First-principles data

orthorhombic GeTe [Cmcm, No. 63]; GW (G0W0 from PBEsol); theoretical E_gap 0.50 eV; vs observed: GeTe (distorted rock salt, R3m): band gap = 0.6 eV
Ruddlesden–Popper Sr3V2O7, +1% [001] uniaxial strain; PBEsol; theoretical E_gap 0.00 eV
PbMg3Se2Te2 [Pm]; PBE; theoretical E_gap 1.47 eV
Ti4CN3 [Pmmm]; GFN1-xTB (tight binding); volume per atom 9.4 Å³/atom
trigonal Ge11Si [P3m1, No. 156]; HSE06+D3(BJ); theoretical E_gap 0.88 eV
Pt; LAK; bulk modulus K 208 GPa; vs observed: bulk modulus = 279 GPa
TiHI [P63/mmc]; r2SCAN; net magnetization 0.67 μB/atom
HfNb4C5 [R-3m], +2.4% biaxial strain in the (0001) plane, other dimensions held; vdW-DF-C09 (remark: doubtful); D(E) averaged from about 0.2 eV below to about 0.2 eV above EF 0.249 states/eV per atom
NbRu2Al [Fm-3m]; PET-MAD-S 1.6 (machine-learned potential); minimum optical phonon frequency ω_min at the Γ point (imaginary modes negative) 194.9 cm⁻¹
SnSi2 [Cm], +1.2% uniaxial strain along [100]; PBEsol; lattice parameter a 15.37 Å; b lattice parameter 4.078 Å; cell length c 9.745 Å; mass per unit volume 3.956 g cm⁻³; average nearest-neighbor distance 2.437 Å; d_min(Si–first shell) 2.336 Å
WMo [Cmmm]; PBEsol; D(E) averaged from about 0.2 eV below to about 0.2 eV above EF 0.547 states/eV per atom; average Fermi velocity 7.765 10⁵ m/s
monoclinic GeSi2N4 [P2_1/m, No. 11], +1.6% biaxial strain parallel to (001), zero out-of-plane strain; GFN1-xTB (tight binding); theoretical minimum direct band gap 3.541 eV
NaFeCrF6 [P1]; r2SCAN; max. atomic spin moment ms 3.740 Bohr magnetons
monoclinic YScSi2O7 [C2, No. 5], C2 ordering, 100% unlike pairs; PBE; volume per atom 12.5 Å³/atom
tetragonal Na2Al2SiSn [P4mm, No. 99]; revPBE (remark: doubtful: it includes the strain energy of another functional's geometry); heat of formation -0.10 eV atom⁻¹
cubic HfZr3N4 [Pm-3m, No. 221]; SevenNet-0 (machine-learned potential); volume per atom 12.2 Å³/atom
orthorhombic Sn3Si7 [Imm2, No. 44]; SevenNet-0 (machine-learned potential); volume per atom 24.1 Å³/atom
sinoite (Si2N2O), +2% [001] uniaxial strain; PBEsol+D3; theoretical minimum direct band gap 4.877 eV
cubic Sn [Fm-3m, No. 225]; PBEsol; elastic tensor component C44 19.30 GPa
rhombohedral InGaSe2 [R3m, No. 160], (0001) plane strained biaxially by +2%; PBE+D3(BJ) (remark: without LO-TO splitting); highest-frequency Γ mode without LO–TO splitting 259 cm⁻¹
β-CuCl, -0.8% [1-100] uniaxial strain; GFN1-xTB (tight binding) (remark: without LO-TO splitting); highest-frequency Γ mode without LO–TO splitting 256 cm⁻¹; vs observed: unstrained CuCl (F-43m): highest zone-centre phonon = 166 cm⁻¹ (4.2 K, inelastic neutron scattering)
orthorhombic GaAl4Sb5 [Imm2, No. 44]; PET-MAD-S 1.6+D3(BJ) (machine-learned potential); volume per atom 29.0 Å³/atom
cubic TaRu3 [Pm-3m, No. 221]; r2SCAN; volume per atom 14.6 Å³/atom
orthorhombic Fe3CoB4 [Imm2, No. 44], +1% [100] uniaxial strain; PBEsol; D(E) averaged from about 0.2 eV below to about 0.2 eV above EF 0.586 states/eV per atom; spin polarisation in the vicinity of the Fermi level -55.79 %; max. atomic spin moment ms 1.612 Bohr magnetons
buetschliite (K2CaC2O6), (10-10) plane strained biaxially by -1%; PBEsol; minimum optical phonon frequency ω_min at the Γ point (imaginary modes negative) 63.28 cm⁻¹; direction-averaged optical dielectric constant 2.630; polarization-averaged long-wavelength refractive index 1.622; vs observed: unstrained K2CaC2O6 (R-3m): refractive index = 1.453 (at 589 nm, along c)
orthorhombic Nb6Cr3Ni3C2 [Imm2, No. 44]; PBE; volume per atom 13.5 Å³/atom
YCd4SbO4 [P4/mmm], at 5 GPa; HSE06; theoretical minimum direct band gap 0.930 eV
monoclinic GaAlSe3 [Cm, No. 8]; PBEsol; volume per atom 22.1 Å³/atom
tetragonal HfZrGeSiO8 [I-4, No. 82]; MACE-MPA-0 (machine-learned potential); heat of formation -2.98 eV atom⁻¹
orthorhombic Sr2MnSi3 [Pnnm, No. 58]; PBE; volume per atom 22.9 Å³/atom
monoclinic Ni4SiGe3 [Pm, No. 6], (001) plane strained biaxially by +1%; PET-MAD-S 1.6 (machine-learned potential); volume per atom 13.1 Å³/atom
wurtzstannite Ag2ZnSnS4; PBEsol; Hill shear modulus 18.86 GPa; aggregate Young's modulus Y (VRH) 51.57 GPa; Voigt-Reuss-Hill Poisson ratio ν_VRH 0.367; longitudinal sound velocity vl (polycrystalline) 4.268 km s⁻¹; transverse sound velocity vt of the polycrystalline aggregate 1.956 km s⁻¹